Simulation summary

When B2 NiAl (Pm-3m) (+1.6% biaxial strain in the (111) plane) is calculated with PBEsol (remark: without LO-TO splitting), the highest-frequency Γ mode without LO–TO splitting is 311 cm⁻¹.
We ran PET-OMat-S (machine-learned potential) on rhombohedral Hg6 S1 Se1 Te6 Zn2 (R3m, No. 160) (remark: without LO-TO splitting) and found that its highest-frequency Γ mode without LO–TO splitting is 243 cm⁻¹.
When beta-disodium disulfide (+0.5% uniaxial strain along [0001]) is calculated with PBE (remark: without LO-TO splitting), the highest-frequency Γ mode without LO–TO splitting is 432 cm⁻¹. In the lab, unstrained NaS (P63/mmc) shows a highest zone-centre phonon of 450 cm⁻¹ (powder, Raman).
When orthorhombic Cd1 Mg3 O8 Sn2 (Imm2, No. 44) is calculated with MACE-MPA-0 (machine-learned potential) (remark: without LO-TO splitting), the highest-frequency Γ mode without LO–TO splitting is 643 cm⁻¹.
We ran MACE-MPA-0 (machine-learned potential) on monoclinic Ge1 O8 Si2 Sn1 (C2, No. 5) (remark: without LO-TO splitting) and found that its highest-frequency Γ mode without LO–TO splitting is 1042 cm⁻¹.
We ran PET-MAD-S 1.6+D3(BJ) (machine-learned potential) on monoclinic Sb1 Sc1 Se1 Te2 (Cm, No. 8) (remark: without LO-TO splitting) and found that its highest-frequency Γ mode without LO–TO splitting is 246 cm⁻¹.
When hexagonal gallium mononitride (GaN) (P6_3/mmc, No. 194) is calculated with LDA (remark: without LO-TO splitting), the highest-frequency Γ mode without LO–TO splitting is 617 cm⁻¹. In experiments on GaN (F-43m), the highest zone-centre phonon is 552 cm⁻¹.
When t-hafnium(IV) oxide is calculated with PET-OMAD-S (machine-learned potential) (remark: without LO-TO splitting), the highest-frequency Γ mode without LO–TO splitting is 654 cm⁻¹. Experiment gives HfO2 (P21/c) a highest zone-centre phonon of 773 cm⁻¹ (Raman scattering).
When monoclinic Ge1 Si11 (C2, No. 5) is calculated with LDA (remark: without LO-TO splitting), the highest-frequency Γ mode without LO–TO splitting is 507 cm⁻¹.
We ran PBE on trigonal In1 N3 Y2 (P-3m1, No. 164) (remark: without LO-TO splitting) and found that its highest-frequency Γ mode without LO–TO splitting is 548 cm⁻¹.
When K2TaNbO6 (P4/mmm) is calculated with PBEsol (remark: without LO-TO splitting), the highest-frequency Γ mode without LO–TO splitting is 819 cm⁻¹.
When orthorhombic F3 P1 Y2 (Cmmm, No. 65) (at 6 GPa) is calculated with PET-MAD-S 1.6 (machine-learned potential) (remark: without LO-TO splitting), the highest-frequency Γ mode without LO–TO splitting is 571 cm⁻¹.